First-principles data

We ran PET-OMAD-S (machine-learned potential) on IrPtSi2 [P21/m] (-1.5% biaxial strain in the (001) plane) and found that its volume is 14.3 Å³/atom.

When hexagonal SiO$_{2}$ [P6$_{3}$22, #182] (-1.2% biaxial strain parallel to (10-10)) is calculated with DFT (LDA), the volume is 14.5 Å³/atom. In experiments on unstrained SiO2 (P3221), the volume is 12.57 Å³/atom (diffraction).

When monoclinic ordered Sc$_{0.5}$In$_{0.5}$N [C2/m, #12] (+1.5% biaxial strain parallel to (001)) is calculated with DFT (PBEsol), the volume is 12.1 Å³/atom.

We ran vdW-DF-cx on hexagonal InN and found that its volume is 16.1 Å³/atom. Experiment gives it a volume of 15.39 Å³/atom (diffraction).

We ran DFT (PBEsol) on Ta3CN2 [Amm2] (-2.4% biaxial strain in the (001) plane) and found that its volume is 11.1 Å³/atom.

We ran DFT (PBE) on Sr2Zr2Ir4Ga [C2/m] and found that its volume is 21.1 Å³/atom.

We ran MACE-MPA-0 (machine-learned potential) on orthorhombic CrMoN$_{2}$ [Pmma, #51] (remark: doubtful: the cells may differ in a second way, such as a distortion that only some of them made, so their differences needn't come from the stated change) and found that its volume is 9.2 Å³/atom.

We ran DFT (PBEsol) on Ga3AsP2O12 [C2] (+0.8% biaxial strain in the (001) plane) and found that its volume is 13.4 Å³/atom.

When Ge3SiC2 [P3m1] (at 2 GPa) is calculated with rVV10, the volume is 15.6 Å³/atom.

We ran DFT (PBE) on tetragonal ordered Ta$_{0.5}$Nb$_{0.5}$C [P4/mmm, #123] and found that its volume is 11.2 Å³/atom.

We ran DFT (PBE) on tetragonal TiWO$_{5}$ [I4mm, #107] and found that its volume is 17.6 Å³/atom.

When β-Hg2MoO4 [P21/c] is calculated with r2SCAN+D3(BJ), the volume is 17.6 Å³/atom.

We ran PET-MAD-S 1.6+D3(BJ) (machine-learned potential) on rhombohedral ordered Ge$_{2.5}$Si$_{0.5}$N$_{4}$ [R-3m, #166] (+2.25% biaxial strain parallel to (11-20)) and found that its volume is 9.8 Å³/atom.

We ran DFT (PBEsol) on orthorhombic Sn$_{2}$F$_{3}$I [Cmcm, #63] and found that its volume is 21.7 Å³/atom. Experimentally, it has a volume of 22.97 Å³/atom (diffraction).

When monoclinic ordered ZnS$_{0.8}$Se$_{0.2}$ [Cm, #8] is calculated with MACE-MPA-0 (machine-learned potential), the volume is 20.9 Å³/atom.

When monoclinic InI$_{3}$ [P2$_{1}$/c, #14] (-3% biaxial strain parallel to (001)) is calculated with r2SCAN+D3(BJ), the volume is 42.7 Å³/atom.

When orthorhombic ordered Ge$_{0.25}$Si$_{0.75}$C [Pmm2, #25] (at 1 GPa) is calculated with r2SCAN+rVV10, the volume is 11.2 Å³/atom.

We ran PET-OMat-S (machine-learned potential) on cubic ZnPb$_{3}$ [Fm-3m, #225] and found that its volume is 29.0 Å³/atom.

When rhombohedral Pb$_{3}$HgSeTe$_{3}$ [R3m, #160] is calculated with DFT (PBEsol), the volume is 40.3 Å³/atom.

When orthorhombic Nb$_{2}$CrSi$_{6}$ [C222, #21] is calculated with DFT (PBE), the volume is 13.9 Å³/atom.

When SnMoS4 [P2/m] is calculated with rev-vdW-DF2, the volume is 20.6 Å³/atom.

When orthorhombic ZrWSi$_{2}$ [Pmmm, #47] (at 3 GPa) is calculated with DFT (r2SCAN), the volume is 15.7 Å³/atom.

When tetragonal SnF$_{2}$ (+2% biaxial strain parallel to (001)) is calculated with PET-OMat-S (machine-learned potential), the volume is 20.0 Å³/atom. Experiment gives unstrained SnF2 (P212121) a volume of 18.11 Å³/atom (diffraction).

We ran DFT (PBE) on TaAs [P-6m2] and found that its volume is 17.8 Å³/atom.

We ran DFT (LDA) on Na4HgSb2 [R-3m] and found that its volume is 31.3 Å³/atom.

When monoclinic Zr$_{7}$C$_{3}$N$_{4}$ [C2/m, #12] (+1.6% biaxial strain parallel to (001)) is calculated with MACE-MPA-0 (machine-learned potential), the volume is 12.8 Å³/atom.

When orthorhombic NbIrGe [Pnma, #62] is calculated with DFT (PBE), the volume is 15.9 Å³/atom. In experiments on it, the volume is 15.52 Å³/atom (diffraction).

We ran DFT (PBE) on cubic CoPt [Pm-3m, #221] and found that its volume is 13.8 Å³/atom. In experiments on CoPt (P4/mmm), the volume is 13.34 Å³/atom (diffraction).

When Tl [P63/mmc] is calculated with PBE+D3(BJ), the volume is 29.6 Å³/atom. In the lab, it shows a volume of 28.04 Å³/atom (5 K, diffraction).

When ZB GaAs is calculated with DFT (PBE), the volume is 23.8 Å³/atom. In experiments on GaAs (F-43m), the volume is 22.59 Å³/atom (diffraction).

We ran GFN1-xTB (tight binding) on cubic ordered Si$_{0.125}$Ge$_{0.875}$ [P-43m, #215] (-1.6% biaxial strain parallel to (111)) and found that its volume is 23.5 Å³/atom.

We ran DFT (r2SCAN) on Zn2Cd4SeTe5 [Pmm2] and found that its volume is 31.8 Å³/atom.